Computed values

Task: estimate the DFT code (PBEsol) result for HfO2: the (−111) surface of monoclinic HfO2 with 5 F and 1 H added, and 2 O removed, structure e161f4.
Answer: energy relative to the starting structure -1.15 eV

Task: estimate the PBEsol Born-Oppenheimer dynamics result for ballistically displaced Tl in InSb subjected to −2.5% strain.
Answer: displacement threshold 6.26 eV

Q: What does r2SCAN meta-GGA give for the hexagonal Ca2Si(11-21) surface (P63/mmc, no. 194)?
A: The surface energy γ is 0.88 J/m².

Task: estimate the r2SCAN meta-GGA result for monoclinic Tm2Ge2O7 (C2/m, no. 12).
Answer: atomic volume 13.6 Å³/atom
Measurements on Tm2Ge2O7 (P41212) find a volume of 12.78 Å³/atom (diffraction).

Task: estimate the r2SCAN meta-GGA result for the tetragonal Hf2Pd(001) surface (I4/mmm, no. 139).
Answer: workfunction 4.37 eV

Q: What does r2SCAN meta-GGA give for Li3GaN2 (Ia-3)?
A: The D_calc is 3.61 g/cm3, the energy above the lowest-energy combination of other phases is -149 meV atom⁻¹ and the E_coh is 3.52 eV atom⁻¹.
In experiments on it, the density is 3.35 g/cm³ (powder).

Task: estimate the VASP (mBJ) result for a 0.7 µm layer of doped (5 × 10¹⁵/cm³) AlGaAs2.
Answer: electrical breakdown voltage 30.5 V and threshold energy for electron-initiated impact ionization 3.13 eV

Q: What does GGA-PBE give for the NiAs-type RhBi(10-11) surface (another cut)?
A: The surface energy γ is 0.93 J/m².

Task: estimate the r²SCAN+rVV10 result for orthorhombic Ba2MgBi2 (Ibam, no. 72).
Answer: magnetic moment per atom 0.00 μB/atom

Q: What does RPBE give for the tetragonal Ni2Pa3B2N3(001) surface (I4/mmm, no. 139)?
A: The RPBE ΔE_ads(*H) is -0.32 eV, the DFT-RPBE CO adsorption energy is -1.66 eV and the E_ads(H) − E_ads(CO) (RPBE) is 1.34 eV.

Q: What does r²SCAN+rVV10 give for TlAs4O6I (P6/mmm)?
A: The calculated VBM–CBM gap is 3.04 eV.

Task: estimate the r²SCAN+rVV10 result for the cubic LiPt(310) surface (Pm-3m, no. 221).
Answer: workfunction 3.65 eV

Q: What does r2SCAN meta-GGA give for trigonal Cu2Al3 (P-3m1, no. 164)?
A: The elastic shear modulus is 65 GPa and the elastic modulus (E) is 165 GPa.

Task: estimate the DFT code (r²SCAN) result for GaN doped to 10^18 cm⁻³ with magnesium and grown at 700 °C with the anion chemical potential a fraction 1 of the way from the anion-poor to the anion-rich limit.
Answer: 300 K Fermi level 0.171 eV and acceptor binding energy 0.218 eV

Task: estimate the r²SCAN+rVV10 result for the orthorhombic ZrVP(101) surface (Pnma, no. 62).
Answer: surface energy γ 2.47 J/m²

Q: What does HSE06 hybrid DFT give for cubic TiNH (F-43m, no. 216)?
A: The calculated VBM–CBM gap is 1.28 eV.

Task: estimate the r²SCAN+rVV10 result for monoclinic TeOBr2 (P21/m, no. 11).
Answer: heat of formation -0.65 eV atom⁻¹

Task: estimate the GW (G0W0@r²SCAN) result for rhombohedral PbGeO3 (R-3, no. 148) (start: r²SCAN).
Answer: calculated VBM–CBM gap 4.73 eV
When PbGeO3 (phase not stated) is measured, the optical gap is 3.94 eV (powder, nanostructure, flower-like microstructures of nanorods 100-300 nm wide, optical absorption edge).

Task: estimate the drift-diffusion with the PBEsol/HSE06 barrier result for TiN/2.1 nm HfO2/0.7 nm SiO2 (cap plane: 1 Al + 2 Zr, O-plane vacancies: 3, contact-plane vacancies: 4).
Answer: Vth 0.306 V and channel sheet charge density 5.60 10¹²/cm²

Task: estimate the DFT code (r²SCAN) result for the 4H polytype of SiC containing 10^18.8 Al dopant atoms/cm³ after growth at 1950 °C in a 10^−1 bar hydrogen ambient with anion share 0.5 (remark: hydrogen from H2 or its compound with the anion, whichever gives it the lower chemical potential).
Answer: base-10 logarithm of the hole concentration per cm³ 18.08, acceptor binding energy 0.160 eV, base-10 logarithm of the compensating charge per cubic centimeter 13.65 and supersaturation expressed as a chemical potential difference -1.26 eV

Task: estimate the r2SCAN meta-GGA result for the (10-17) surface of CsLa2H2S2 (R-3m).
Answer: surface energy γ 0.49 J/m²

Q: What does VASP (HSE06, coarse mesh) give for the GaSb system at a strain level of +2 percent?
A: The band-to-band radiative recombination coefficient B is 2.03 10⁻¹⁰ cm³/s, the log₁₀ Cp (direct Auger) is -27.28 cm⁶/s and the energy of the lowest X or L valley above the Γ valley is 0.295 eV.

Q: What does r2SCAN meta-GGA give for hexagonal Cs3Sc2Br9 (P63/mmc, no. 194)?
A: The high-frequency dielectric constant ε∞ (r2SCAN) is 3.25.

Q: What does r2SCAN meta-GGA give for tetragonal Ba2RhTaO6 (P4/mmm, no. 123)?
A: The calculated VBM–CBM gap is 0.00 eV.